Simulation summary

GGA-PBEsol run on zinc-blende GaP [F-43m] (remark: without LO-TO splitting) finished: highest zone-center phonon = 357 cm-1 [expt.: highest zone-centre phonon = 367.3 cm⁻¹ (zinc blende, 300 K, Raman scattering)]
GFN1-xTB (tight binding) run on cubic boron arsenide [F4̄3m], +3.6% uniaxial deformation along [111], cell otherwise fixed (remark: without LO-TO splitting) finished: highest zone-center phonon = 684 cm-1 [expt.: unstrained BAs (zinc blende, F-43m): highest zone-centre phonon = 698 cm⁻¹ (single crystal, 294 K, Raman spectroscopy)]
GGA-PBEsol run on CsAu3S2 [P-3m1] (remark: without LO-TO splitting) finished: highest zone-center phonon = 341 cm-1
PBE+D3(BJ) run on rock-salt BaS [Fm-3m], +2.4% biaxial strain in the (001) plane (remark: without LO-TO splitting) finished: highest zone-center phonon = 165 cm-1 [expt.: unstrained BaS (Fm-3m): highest zone-centre phonon = 150 cm⁻¹ (infrared reflection TO mode)]